{"formula": "PoAl2S4", "sg": "I4/m", "xc": "optB88-vdW", "volume [Å³/atom]": 24}
{"formula": "B3Al2As4Sb", "sg": "R3m", "xc": "PET-OMat-S (machine-learned potential)", "volume [Å³/atom]": 19}
{"formula": "LaYAl2", "sg": "P4/mmm", "xc": "r²SCAN", "volume [Å³/atom]": 26}
{"formula": "SrVF6", "sg": "R-3m", "xc": "AM05", "volume [Å³/atom]": 13}
{"formula": "Li2BeSi", "sg": "F-43m", "xc": "PBEsol", "volume [Å³/atom]": 12}
{"formula": "Ti6WO12", "sg": "R-3", "xc": "HSE06", "volume [Å³/atom]": 10}
{"formula": "BaMg3Te4", "sg": "P4/mmm", "xc": "r²SCAN", "volume [Å³/atom]": 32}
{"formula": "titanium(IV) selenide (TiSe2)", "sg": "P63mc", "case": "biaxial ε∥ = -0.8%, (0001) plane", "xc": "LDA", "volume [Å³/atom]": 20, "experimental value": "unstrained TiSe2 (P-3m1): volume 21.80 Å³/atom (diffraction)"}
{"formula": "Al2InGaNSb3", "sg": "Amm2", "xc": "HISS+SOC", "volume [Å³/atom]": 27}
{"formula": "NaRb2TeF", "sg": "P4/mmm", "xc": "SevenNet-l3i5 (machine-learned potential)", "volume [Å³/atom]": 31}
{"formula": "HgSbS3", "sg": "Cmc21", "xc": "r2SCAN+D3(BJ)", "volume [Å³/atom]": 23}
{"formula": "Lu4Se5S", "sg": "P-1", "xc": "PBEsol", "volume [Å³/atom]": 25}
{"formula": "tungsten diarsenide (WAs2)", "sg": "P-6m2", "xc": "BEEF-vdW", "volume [Å³/atom]": 20}
{"formula": "BeP", "sg": "C2/m", "xc": "r²SCAN", "volume [Å³/atom]": 15}
{"formula": "strontium scandate (SrSc2O4)", "sg": "Fd-3m", "xc": "MS1", "volume [Å³/atom]": 14}
{"formula": "MoRh2Zn", "sg": "P4/mmm", "xc": "r²SCAN", "volume [Å³/atom]": 14}
{"formula": "Ni2PdInSn2", "sg": "Imma", "xc": "PET-OMat-S (machine-learned potential)", "volume [Å³/atom]": 19}
{"formula": "MnAlTe", "sg": "F-43m", "xc": "r²SCAN", "remark": "not the ground state", "volume [Å³/atom]": 24}
{"formula": "GaAsSiSe", "sg": "P3m1", "xc": "HSE06+D3(BJ)", "volume [Å³/atom]": 22}
{"formula": "Ta4Nb4MnFe", "sg": "Cmmm", "case": "+2.4% uniaxial strain along [010]", "xc": "MACE-MPA-0 (machine-learned potential)", "volume [Å³/atom]": 17}
{"formula": "CsK2I3", "sg": "P-3m1", "xc": "PET-OMat-S (machine-learned potential)", "volume [Å³/atom]": 51}
{"formula": "Rb4HClBr2", "sg": "P2/m", "xc": "SOGGA", "volume [Å³/atom]": 36}
{"formula": "Al3BP3Sb", "sg": "P3m1", "case": "4 GPa", "xc": "HSE06", "volume [Å³/atom]": 19}
{"formula": "MgGeN2", "sg": "R3m", "case": "+1% uniaxial strain along [0001]", "xc": "TPSS", "volume [Å³/atom]": 12}